Q: What does r2SCAN, from the Fermi surface give for In3Te2 [#166]?
A: The mean plasma frequency is 3.57 eV.

Task: estimate the r2SCAN+rVV10 result for CsPrMnTe3 [#63] (remark: 4f moments left out).
Answer: net spin moment 0.00 μ_B/atom

Q: What does r2SCAN give for ScTiO [#74] (remark: the magnetic order is undecided)?
A: The net spin moment is 0.08 μ_B/atom.

Task: estimate the HSE06 result for Ga2GeSe [I-42d].
Answer: BTE-calculated a-axis lattice thermal conductivity κ_L at T = 300 K at the HSE06 level 9.18 W/m·K, HSE06 phonon thermal conductivity in the b direction at 300 K from Boltzmann transport theory 9.18 W/m·K, lattice thermal conductivity along the c axis at 300 K (BTE, HSE06) 8.99 W/m·K, MFP below which phonons contribute 50% of κ_lat at 300 K (HSE06, BTE) 85.8 nm, average lattice thermal conductivity without isotope scattering at 300 K from the Boltzmann transport equation using HSE06 9.31 W/m·K and four-phonon scattering fraction for heat-carrying phonons at 300 K (BTE, HSE06) 9.7 %

Q: What does r2SCAN, for the best-conducting or the mean polarisation give for NiCu7 [R-3m] (remark: above a zero of ε1 at 4.70 eV that is too damped to count)?
A: The lowest plasmon energy for the electric field along the most conductive direction or averaged over directions is 10.54 eV.

Q: What does HSE06 give for CuAu-ordered GaAlAs2 [#115]?
A: The BTE-calculated a-axis lattice thermal conductivity κ_L at T = 300 K at the HSE06 level is 44.95 W/m·K, the HSE06 phonon thermal conductivity in the b direction at 300 K from Boltzmann transport theory is 44.95 W/m·K, the lattice thermal conductivity along the c axis at 300 K (BTE, HSE06) is 39.33 W/m·K, the MFP below which phonons contribute 50% of κ_lat at 300 K (HSE06, BTE) is 264.8 nm, the average lattice thermal conductivity without isotope scattering at 300 K from the Boltzmann transport equation using HSE06 is 43.86 W/m·K and the four-phonon scattering fraction for heat-carrying phonons at 300 K (BTE, HSE06) is 9.7 %.
Experiment gives Al0.5Ga0.5As (alloy, F-43m) a thermal conductivity of 11 W/(m K) (alloy).

Task: estimate the r2SCAN's bands fitted to HSE06's (with spin-orbit coupling) result for BaYCuS3 [Cmcm].
Answer: HSE06 band gap of the underlying bands, including spin–orbit coupling 2.11 eV

Q: What does Boltzmann equation in r2SCAN give for sulvanite Cu3NbTe4?
A: The coherence fraction κ_C/(κ_P + κ_C) at 300 K from r2SCAN BTE calculations is 0.97 %, the r2SCAN Boltzmann-transport lattice thermal conductivity anisotropy (highest/lowest direction) at 300 K is 1.00, the minimum over directions of the lattice thermal conductivity κ_l at 300 K from r2SCAN Boltzmann transport is 5.01 W/m·K, the ⟨Γ/ω⟩ (phonon BTE, r2SCAN, 300 K) is 1.07 % and the directionally averaged lattice contribution to the thermal conductivity at 300 K (DFT, r2SCAN) is 5.01 W/m·K.

Task: estimate the r2SCAN result for TiV2Cr [#71].
Answer: calculated density 5.94 g/cm³, E_compound − E_competing phases 65 meV per atom, E_coh per atom 4.33 eV atom⁻¹ and density of states at the Fermi level 1.09 per eV per atom

Task: estimate the r2SCAN result for HoScOs [#189].
Answer: ΔH_f -0.38 eV atom⁻¹

Task: estimate the r2SCAN+rVV10 result for LaNbSi [#129].
Answer: maximum atomic magnetic moment μ_max 0.10 Bohr magnetons, μ_0M_s 0.00 T, absolute DOS spin polarization at E_F 0.00 % and energy change from FM to the most stable non-FM ordering -7 meV per magnetic atom

Task: estimate the G0W0 with spin-orbit coupling result for Na3Cd2Cl7 [Cmc21].
Answer: theoretical band gap 5.83 eV

Q: What does r2SCAN+rVV10 give for MgZn3Te4 [#215]?
A: The ΔH_f is -0.64 eV atom⁻¹.

Task: estimate the r2SCAN+rVV10 result for HfRhZn [#63].
Answer: K_0 172 GPa

Task: estimate the r2SCANh result for Cu2B2Se3S [#5] (remark: without LO-TO splitting).
Answer: highest phonon wavenumber at q = 0 (without LO–TO splitting) 631 1/cm

Q: What does r2SCAN give for Nb2AuAl3 [#194]?
A: The rigidity modulus is 106 GPa and the Young's modulus E is 262 GPa.

Q: What does r2SCAN+rVV10 give for a (0001) slab of Pb2Sn2As3 [#166]?
A: The vacuum work function is 4.76 eV.

Task: estimate the r2SCAN result for a (10-11) slab of Nb2CAs MAX phase [#194].
Answer: surface energy γ 1.96 J/m²

Task: estimate the r2SCAN+rVV10 result for a (101) slab of Ba5Bi2O2 [#46].
Answer: surface energy γ 0.61 J/m²

Task: estimate the HSE06+D3 result for HgSb4Te7 [#164].
Answer: cell volume per atom 29.6 Å3/atom

Task: estimate the r2SCAN result for a (111) slab of CuGeON [#26] (remark: may be polar).
Answer: surface energy γ 1.32 J/m²

Task: estimate the HSE06 result for CsDyS2 [#194] (remark: 4f levels left out).
Answer: theoretical band gap 3.07 eV

Task: estimate the r2SCAN+rVV10 result for CdIn4As4Se [#160].
Answer: κ_lat along the a axis at 300 K from the phonon Boltzmann equation in r2SCAN 10.82 W/m·K, component of the lattice thermal conductivity tensor along b at 300 K (DFT-r2SCAN, BTE) 10.82 W/m·K, c-axis lattice thermal conductivity at 300 K from the Boltzmann transport equation with r2SCAN 8.18 W/m·K, phonon MFP at 50% of cumulative κ_L at 300 K from the Boltzmann transport equation with r2SCAN 178.6 nm, average lattice thermal conductivity κ_L at 300 K without isotope scattering (Boltzmann transport equation, r2SCAN) 10.01 W/m·K and four-phonon contribution to the total scattering rate of heat-carrying phonons at 300 K (BTE, r2SCAN) 22.5 %

Task: estimate the HSE06 result for Ga2AlN3 [Imm2].
Answer: theoretical direct gap E_g^dir 3.79 eV
When Ga2AlN3 (alloy, P63mc) is measured, the band gap is 4.09 eV (film, photoluminescence peak).